crystal  symmetry  system  experiment  theory  remark  result
defect chalcopyrite Al$_{2}$ZnSe$_{4}$  -  -  band gap 3.52 eV (at 13 K, by optical spectroscopy, on a single crystal)  G0W0 with spin-orbit coupling  -  calculated band gap E$_{g}$ 3.85 eV
Mg$_{7}$La$_{4}$Ge$_{6}$  C2/m, No. 12  -  -  r2SCAN  -  maximum local magnetic moment 0.13 μ_B; saturation magnetic polarisation J$_{s}$ 0.03 T; magnitude of the spin polarization at the Fermi level 26 %
Y2MgNiO6  P21/c  (112) surface, no spin  -  r2SCAN  -  E$_{vac}$ − E$_{VBM}$ 6.33 eV
LiTiAl6  P4/mmm  -  -  r2SCAN  -  elastic shear modulus 62 GPa; Young modulus 153 GPa
ScSiSe  P4/nmm, No. 129  -  -  r2SCAN  -  magnetic moment 0.00 μB/atom
ZrPdZn$_{12}$Ba$_{12}$S$_{28}$  I4/m, No. 87  -  -  HSEsol  -  calculated E$_{g}$^dir 1.18 eV; calculated band gap in the presence of spin-orbit coupling 1.14 eV; theoretical density 4.61 g/cm^3; E$_{hull}$ (compound itself excluded from the hull) 33 meV atom⁻¹
Ti14V8SiCH3Se42  P3, no. 143  -  -  r2SCAN+rVV10  -  energy per unit area required to peel a layer from the bulk 13.1 meV Å⁻²
TiTaFeCoAs2  Pmn21  -  -  PBEsol  -  elastic shear modulus 101 GPa; Young modulus 260 GPa
ZnIrOsV  F$\bar{4}$3m, No. 216  -  -  r2SCAN  -  bulk modulus B 282 GPa
Sn$_{2}$GeO$_{6}$  P$\bar{4}$2$_{1}$m, No. 113  -  -  r2SCAN  -  bulk modulus B 213 GPa
Al$_{3}$CuPN$_{5}$  P2$_{1}$, No. 4  (1 0 $\bar{3}$) facet  -  r2SCAN  -  surface formation energy 1.96 J m-2
Ba$_{4}$Mn$_{4}$P$_{8}$NO$_{27}$  P1, No. 1  -  -  r2SCAN+U  -  calculated band gap E$_{g}$ 1.43 eV
AlIr$_{2}$Ca$_{2}$  C2/c, No. 15  -  -  r2SCAN  -  magnetic moment 0.00 μB/atom
Zr4Mn3Fe3Ni2  R-3m  -  -  r2SCAN  -  elastic shear modulus 73 GPa; Young modulus 181 GPa
BiRu$_{4}$Sc$_{3}$  Im$\bar{3}$m, No. 229  (1 1 0) facet  -  RPBE  on the ScRu side of (110), nearest to Ru  dissociative adsorption barrier of gas-phase N$_{2}$ (RPBE) 0.11 eV
CsMgVO4  Pnma  -  -  r2SCAN  -  mean atomic volume 19.0 Å^3/atom
Ba2As  R-3m  -  -  vdW-DF-cx  -  bulk modulus B 13 GPa
BiScTiO6  I4  -  -  r2SCAN  -  theoretical density 4.86 g/cm^3; E$_{hull}$ (compound itself excluded from the hull) 142 meV atom⁻¹; energy of cohesion 5.54 eV/atom
ZnSeCl  P$\bar{1}$, No. 2  -  -  r2SCAN+rVV10  -  calculated E$_{g}$^dir 2.33 eV
SnMg$_{2}$Te$_{4}$  I$\bar{4}$, No. 82  compare: mixture  -  PBEsol against the same mixture relaxed again  -  ΔE vs. competing-phase mixture (PBEsol) 85 meV atom⁻¹
SbAsTeSe2  P21/c  start: r²SCAN  -  G0W0 from r2SCAN  -  lowest direct QP gap from one-shot GW starting from r2SCAN 1.41 eV; minimum direct gap minus fundamental gap from G0W0 on top of r2SCAN 0.31 eV
Li3LaSb2  P-3m1  (01-13) surface  -  r2SCAN  -  surface formation energy 0.60 J m-2
Y2VO4(AsO4)  I-4m2  -  -  r2SCAN  -  magnetic moment 0.00 μB/atom
Ag$_{8}$Hf$_{16}$SiTe$_{7}$  P4mm, No. 99  (0 0 1) facet, slab: large  -  r2SCAN  -  r²SCAN ΔE$_{ads}$(Cl) -0.73 eV
NaRbO  P4/nmm, No. 129  -  -  r2SCAN  -  mean atomic volume 17.8 Å^3/atom
IrRuSiP  Pmn2$_{1}$, No. 31  -  -  r2SCAN  -  magnetic moment 0.00 μB/atom
GaGeS$_{2}$  P$\bar{3}$m1, No. 164  -  -  r2SCAN+D4  -  mean atomic volume 21.5 Å^3/atom
TiSi$_{2}$  I4$_{1}$/amd, No. 141  -  -  RPBE  -  RPBE ΔE$_{ads}$(*H) -0.15 eV
SrBeF4  P21/c  -  -  r2SCAN  -  mean atomic volume 12.7 Å^3/atom
Ac$_{3}$KTe$_{4}$  P6$_{3}$/mmc, No. 194  -  -  r2SCAN+rVV10  -  mean atomic volume 39.0 Å^3/atom
SnLa$_{3}$O$_{6}$  R$\bar{3}$, No. 148  -  -  HSE06  -  calculated E$_{g}$^dir 3.43 eV; calculated band gap in the presence of spin-orbit coupling 3.29 eV
Pd$_{4}$Ni$_{3}$  C2/m, No. 12  -  -  r2SCAN  -  ΔH$_{f}$ 0.03 eV/atom